Simulation summary

When indium on the germanium site (next to 2 Ge and 8 Mo) in Mo5Ge3 in I4/mcm (16.7% In) is calculated with PBE, the mean density of states in a window of roughly ±0.4 eV centred on EF is 0.630 states/eV per atom.
We ran PBEsol on gold on the cadmium site (site 5 of 8) in Zn4Cd8Se5S3Te4 in P1 (12.5% Au) and found that its lattice parameter along the a axis is 8.051 Å, its lattice parameter b is 8.343 Å, its c-axis lattice parameter is 11.05 Å, its average distance from the impurity site to the 4 nearest atoms is 2.619 Å and its relative change in mean atomic volume is -1.320 %.
We ran WC on the hexagonal yttrium disilicide(11-20) surface (8.1 Å film) and found that its electron work function is 3.77 eV. In experiments on YSi2 (phase not stated), the work function is 3.2 eV (thermionic emission).
We ran rev-vdW-DF2 on the Rh2Ru5(100) surface in C2/m (13.2 Å film) and found that its mean density of states in a window of roughly ±0.2 eV centred on EF is 1.221 states/eV per atom.
When Si (elemental silicon) is calculated with PBE, the cell volume per atom is 20.4 A^3/atom. Experimentally, Si (Fd-3m) has a volume of 20.02 Å³/atom (diffraction).
When antimony on the silicon site in β-trisilicon tetranitride (1 in 12) is calculated with revPBE+D3(BJ) (remark: doubtful), the total magnetic moment per cell is 0.333 Bohr magnetons and the maximum local spin moment is 0.052 Bohr magnetons.
When NbMnO4 in I-4m2 is calculated with PET-OMat-S (machine-learned potential) (remark: doubtful: it relaxed to a cell whose proportions differ from the given one's by over 8%), the stiffness matrix element C44 is 28.32 GPa, the ν (Hill average) is 0.363, the polycrystalline longitudinal elastic wave velocity vl is 6.899 km/s, the S-wave velocity of the polycrystalline material is 3.203 km/s and the Debye temperature ΘD from the average sound velocity is 457.0 K.
When PtZrSi in Pnma is calculated with PBEsol, the heat of formation is -1.24 eV atom⁻¹.
When neutral indium on the silver site in CuAl2-type In2Ag (24-atom cell) is calculated with r2SCAN, the mean density of states in a window of roughly ±0.4 eV centred on EF is 0.385 states/eV per atom.
We ran PBE on Ga2In3AsSb4 in Cm and found that its average nearest-neighbor distance around Ga (CN = 4) is 2.681 Å.
We ran optB86b-vdW on the theta-tantalum(III) nitride(11-20) surface (7.3 Å film) and found that its electron work function is 4.65 eV. When TaN (phase not stated) is measured, the work function is 4.3 eV (film, approximate, gate metal).
When VNbN2 in P3m1 is calculated with PET-OMat-S (machine-learned potential), the stiffness matrix element C44 is 29.46 GPa.
When neutral tellurium on the tungsten site in WTaS3Te in P3m1 (24-atom cell) is calculated with r2SCAN+rVV10, the mean outward displacement of first-shell atoms from the defect site is 0.223 Å and the maximum host-atom displacement is 0.286 Å.
We ran PBE on NaKH2S2 in Pm and found that its cell volume per atom is 21.7 A^3/atom.
When GaAl11In6N18 in P31m is calculated with PW91, the calculated max. energy gap near EF is 0.565 eV and the calculated E_gap (HOMO-LUMO) is 0.565 eV.
We ran r2SCAN+rVV10 on the (110) face of Mo (molybdenum) (8.9 Å film) and found that its electron work function is 4.76 eV. Experiment gives it a work function of 4.95 eV ((110) face).
We ran PBE on MgAg in C2/m and found that its average nearest-neighbor distance around Mg (CN = 12) is 3.033 Å and its average nearest-neighbor distance around Ag (CN = 12) is 3.008 Å.
We ran HSE06+D3(BJ)-ATM on the PbFCl-type lanthanum oxide chloride(100) surface (12.4 Å film) and found that its electron affinity is 1.08 eV.
We ran PBE on the BiNaO2(001) surface in C2/c (4.8 Å film) and found that its calculated minimum direct band gap is 2.374 eV.
When Sb substituting for Ge in WGeSi in I4mm (20% Sb) is calculated with revTPSS, the mean density of states in a window of roughly ±0.4 eV centred on EF is 0.216 states/eV per atom.
When WMoZr2O10 in Cm is calculated with r2SCAN, the heat of formation is -2.73 eV atom⁻¹.
When the ordered RuGe0.5Si0.5(001) surface in P21 (4.8 Å film) is calculated with PBE (remark: doubtful: it includes the strain energy of another functional's geometry), the surface energy γ is 1.94 J m⁻².
When a neutral O interstitial in CrOCl in Pmmn (24-atom cell) is calculated with rev-vdW-DF2, the total magnetic moment per cell is 24 Bohr magnetons and the maximum local spin moment is 2.843 Bohr magnetons.
We ran r2SCAN on the tetragonal caesium superoxide(001) surface in I4/mmm (10.7 Å film) (remark: doubtful: it includes the strain energy of another functional's geometry) and found that its surface energy γ is 0.13 J m⁻².